DFT results

According to r2SCAN+rVV10, ZrTiSn₃Se₁₀ in No. 8 has a calculated band-gap energy of 0.0 eV.
At the MACE-MPA-0 (machine-learned potential) level, CrB-type CaSi in Cmcm shows an average volume per atom of 24 Å³ per atom. Experiment gives it a volume of 24.22 Å³/atom (diffraction).
At the GGA-PBEsol level, Ga₂S₂Se in No. 9 shows a cell length a of 11.30 Å, a unit cell dimension b of 6.557 Å, a c-axis length of 7.046 Å, a calculated density of 4.178 g/cm^3, an average nearest-neighbor distance ⟨dNN⟩ of 2.337 Å and a ∠(a, c) of the conventional cell of 120.7 deg.
At the MACE-MPA-0 (machine-learned potential) level, a neutral titanium-site vacancy (VTi) in TiIrSi₂ in No. 11 (32-atom cell, from the pure elements) shows a formation energy of 1.5 eV.